With HSEsol, we obtain for a sheet of Pd2Se3 (Cmcm) (2 layers) a calculated band gap of 1.2 eV.

Calculations on IrRhPt₄Al₈ (P2/m) with optB88-vdW (remark: doubtful: it includes the strain energy of another functional's geometry) yield an energy of mixing from RhPt2Al4 and IrPt2Al4 in the R-3m structure of 0.498 meV/atom.

With HISS, we obtain for the (101) surface of Pt4Pd5Ge4 (I4/m) (7.4 Å film) a calculated band gap of 0.0 eV.

Calculations on Zr substituting for Ca in BaSrCa2Pt (P2/m) (1 in 12) with MGGAC yield a density of states within about 0.4 eV of the Fermi level of 0.757 states/eV per atom.

With r2SCAN, we obtain for Ta5Nb3Ru (Imm2) a volume of 17 Å³ per atom.

With HSE06, we obtain for a neutral interstitial boron atom (Bᵢ) in CaCu₆As₂ (P4/mmm) (36-atom cell, from the pure elements) (remark: doubtful: it includes the strain energy of another functional's geometry) a formation energy of 2.0 eV.

Calculations on a neutral Ti vacancy in TiWMo2Si8 (P4/mmm) (48-atom cell, from the pure elements) with HSE06 (remark: doubtful: it includes the strain energy of another functional's geometry) yield a formation energy of 4.3 eV.

Calculations on a titanium-for-molybdenum substitution (Ti_Mo) (site 1 of 2) in NbMo₅Ir₂ (P4̄m2) (1 in 20) with PBEsol yield a substitution energy of -1.1 eV.

With r²SCAN+rVV10, we obtain for a boron-for-carbon substitution (B_C) in Zr₄CN₃ (P1̄) (1 in 4) (remark: doubtful: it includes the strain energy of another functional's geometry) a substitution energy of 1.0 eV.

With r2SCAN, we obtain for an indium-for-silicon substitution (In_Si) in Mo₄C₃Si (Pmm2) (1 in 4) a density of states within about 0.4 eV of the Fermi level of 0.385 states/eV per atom.

Calculations on the (11-20) surface of HgGa4As4S (R3m) (8.0 Å film) with HLE17 yield a calculated band gap of 1.6 eV.

With PBEsol, we obtain for a lutetium-for-yttrium substitution (Lu_Y) in CaYIr₄ (F4̄3m) (1 in 4) a substitution energy of 0.1 eV.

With PBEsol, we obtain for U2Rh2In (P4/mbm) a density of states within about 0.4 eV of the Fermi level of 2.243 states/eV per atom, a spin polarisation near the Fermi level of 49.65 % and a largest spin moment on one atom of 1.218 μB.

With HSE06, we obtain for TaTiCo₄Al₁₀ (C2/m) a calculated band gap of 0.0 eV.

Calculations on the Ga₃PAs₂ (110) surface (Cmc2₁) (11.6 Å film) with r²SCAN+SOC yield an electron affinity of 3.8 eV.

Calculations on a sheet of Sb3AsS6 (P21/m) (1 layer) with HSE06+D3(BJ) yield a calculated smallest direct gap of 1.607 eV.

Calculations on SiGe₂ (C222₁) with PBEsol yield a shear modulus (Hill average) of 52.00 GPa, a Young's modulus (Hill average) of 123.5 GPa, a Poisson's ratio (Hill average) of 0.188, a Vickers hardness (empirical estimate) of 7.852 GPa, a longitudinal speed of sound in a polycrystal of 5.254 km/s and a transverse speed of sound in a polycrystal of 3.258 km/s.

With r2SCAN, we obtain for Ni3Ge2 (R-3m) a density of states within about 0.2 eV of the Fermi level of 0.567 states/eV per atom.

Calculations on the VTaO₄ (010) surface (P2₁/c) (4.7 Å film) with HSE06 yield a mean distance to the nearest neighbour of 1.876 Å, a distance between the film's outermost nuclei of 4.417 Å and a shortest distance between two atoms of 1.837 Å.

With HSE06, we obtain for Hf₄Co₂SnSb (P1̄) a calculated band gap of 0.0 eV.

Calculations on SnGeO₃ (R3̄) with rev-vdW-DF2 (remark: doubtful: two programs disagree under rev-vdW-DF2) yield an energy of mixing from Sn2O3 and Ge2O3 in the R-3 structure of 81.45 meV/atom.

With r2SCAN, we obtain for the Ti₂Mo₃Si₃ (010) surface (Ibam) (9.7 Å film) a density of states within about 0.2 eV of the Fermi level of 0.680 states/eV per atom.

Calculations on a manganese-for-copper substitution (Mn_Cu) (site 2 of 3) in Co₆NiCu₃ (P3m1) (16.7% Mn) with PBEsol yield a density of states within about 0.4 eV of the Fermi level of 1.027 states/eV per atom, a spin polarisation near the Fermi level of -40.74 %, a net spin moment of the cell of 17.77 μB and a largest spin moment on one atom of 1.641 μB.

Calculations on Pd₃PtCu₄ (Im3̄m) with r2SCAN yield a density of 12.03 g/cm³, a mean distance to the nearest neighbour of 2.583 Å, a lattice constant a of 5.965 Å, a mean distance from Pd to its 8 nearest neighbours of 2.583 Å and a mean distance from Pt to its 8 nearest neighbours of 2.583 Å.

With HSE06, we obtain for the EuCdPb (112̄0) surface (P6₃mc) (10.0 Å film) a work function of 3.5 eV.

With r2SCAN, we obtain for a zinc-for-aluminum substitution (Zn_Al) (site 2 of 3) in Ga₂Al₃PAs₄ (R3m) (1 in 21) a lattice constant a of 3.980 Å, a lattice constant c of 48.79 Å, a mean distance from the doped site to its 4 nearest neighbours of 2.442 Å and a change in volume per atom of -0.085 %.

With HSE06, we obtain for the (110) surface of Ta2WCu (P4/mmm) (9.2 Å film) (remark: doubtful: it includes the strain energy of another functional's geometry) a surface energy of 2.7 J/m².

With r²SCAN+SOC, we obtain for the (100) surface of Au2CuSn3 (C2/m) (13.0 Å film) (remark: doubtful: it includes the strain energy of another functional's geometry) a surface energy of 0.9 J/m².

With PBEsol, we obtain for a zirconium-for-titanium substitution (Zr_Ti) in HfTiIr₄Zn₂ (P4/mmm) (1 in 4) (remark: doubtful: the average over energy may be far from the value at the Fermi level itself, and can even change the other way) a density of states within about 0.4 eV of the Fermi level of 0.201 states/eV per atom.

Calculations on Lu₂ZrO₅ (Cmcm) with PBEsol yield an electron effective mass of 0.48 electron masses.

Calculations on a germanium-for-nitrogen substitution (Ge_N) in calcium magnesium nitride (P3̄m1) (1 in 18) with HSE03 yield a calculated widest gap near the Fermi level of 1.472 eV, a calculated gap between filled and empty levels of 0.000 eV, a net spin moment of the cell of 1 μB and a largest spin moment on one atom of 0.289 μB. When undoped CaMg2N2 (trigonal P-3m1) is measured, the band gap is 3.2 eV (powder, 300 K, diffuse reflectance).

Calculations on a selenium-for-sulfur substitution (Se_S) in Nb₃S (C2) (1 in 8) with N12 yield a density of states within about 0.4 eV of the Fermi level of 0.672 states/eV per atom.